Task: estimate the HSE06 result for the (110) facet of aluminum arsenide (AlAs) (10.0 Å thick film).
Answer: electron affinity 4.42 eV
In experiments on AlAs (zincblende, F-43m), the electron affinity is 3.5 eV (298 K).

Q: What does HSE06 give for a 2D form of ScSbSeTe2 (remark: doubtful)?
A: The electron affinity is 3.27 eV.

Q: What does r2SCAN+rVV10 give for a 2D form of monoclinic HfZrP2Cl2 (space group Pm) (2-layer stack) (remark: doubtful)?
A: The electron affinity is 5.57 eV.

Task: estimate the PBE result for a thin (11-20)-oriented layer of zinc selenide (ZnSe) (≈8 Å thick, Se → Te substitution at the outermost Se sites).
Answer: electron affinity 3.42 eV

Task: estimate the PBE result for the (101) facet of cooperite (platinum(II) sulfide) (9.0 Å thick film).
Answer: electron affinity 5.06 eV

Q: What does HSE06@PBE give for the (110) facet of indium phosphide (InP) (10.5 Å thick film)?
A: The electron affinity is 3.95 eV.
Experiment gives it an electron affinity of 4.4 eV ((110) face, derived from the photoelectric threshold).

Task: estimate the PBEsol result for the (010) facet of α-tin monosulfide (space group Pnma) (10.1 Å thick film) (remark: doubtful: this method may have relaxed the cell to another structure than the given one).
Answer: electron affinity 4.20 eV
When SnS (Pnma) is measured, the electron affinity is 3.65 eV (single crystal, 300 K, XPS and IPES).

Task: estimate the HSE06@PBE result for the (110) surface of CsKF2 (space group P4/mmm) (11.4 Å film).
Answer: electron affinity 0.64 eV

Q: What does SCAN give for the (100) facet of orthorhombic Ga3Al2As5 (space group Imm2) (6.1 Å thick film)?
A: The electron affinity is 4.85 eV.

Q: What does LDA give for a 2D form of monoclinic SnGeBi4Te8 (space group C2/m) (2-layer stack)?
A: The electron affinity is 4.64 eV.

Task: estimate the PBEsol result for the (11-20) facet of rhombohedral Cs2HF (space group R-3m) (8.6 Å thick film).
Answer: electron affinity 0.67 eV

Q: What does LDA give for the (11-20) facet of wurtzite indium antimonide (space group P63mc) (11.4 Å thick film)?
A: The electron affinity is 4.08 eV.
In the lab, InSb (phase not stated) shows an electron affinity of 4.59 eV (77 K).

Q: What does PBEsol give for the (100) facet of trirutile-type magnesium tantalate (9.5 Å thick film)?
A: The electron affinity is 4.73 eV.

Task: estimate the HSE06@PBE result for the (001) surface of SnS2 (space group Fd-3m) (5.3 Å film).
Answer: electron affinity 4.57 eV
In experiments on SnS2 (2H polytype, hexagonal layered, P-3m1), the electron affinity is 4.16 eV (single crystal, (001) face, 300 K, IPES and XPS secondary electron cut-off).

Task: estimate the BLYP result for the (11-20) facet of rhombohedral scandium aluminate (ScAlO3) (space group R3c) (10.1 Å thick film).
Answer: electron affinity 2.54 eV

Task: estimate the PBE+D3(BJ) result for a 2D form of 1T-tin diselenide (2-layer stack).
Answer: electron affinity 5.28 eV
Experimentally, SnSe2 (P-3m1) has an electron affinity of 5.18 eV (n-type).

Q: What does PBE give for a sheet of AgP2VSe6 (space group C2) (2 layers)?
A: The electron affinity is 4.74 eV.

Q: What does r2SCAN give for a thin (110)-oriented layer of SrCa2F6 (approximately 10 Å thick, {111} in cubic notation)?
A: The electron affinity is 1.02 eV.

Task: estimate the PBEsol result for the (110) surface of zinc-blende CdSe (space group F-43m) (6.5 Å film).
Answer: electron affinity 4.15 eV
Measurements on CdSe (hexagonal, P63mc) find an electron affinity of 4.95 eV.

Q: What does PBEsol give for the (100) facet of orthorhombic Si2CGe (space group Pmn21) (8.5 Å thick film)?
A: The electron affinity is 4.51 eV.

Q: What does PBE give for the (11-20) facet of trigonal ScAlN2 (space group P3m1) (8.3 Å thick film)?
A: The electron affinity is 2.17 eV.

Q: What does PBEsol give for the (010) facet of monoclinic GeSiO4 (space group P21/c) (8.6 Å thick film)?
A: The electron affinity is 5.44 eV.

Q: What does PBE give for the (11-20) facet of trigonal GaAlN2 (space group P3m1) (7.9 Å thick film)?
A: The electron affinity is 3.64 eV.

Q: What does PBE+D3(BJ) give for the (100) facet of PbFCl-type BaFI (11.5 Å thick film)?
A: The electron affinity is 1.49 eV.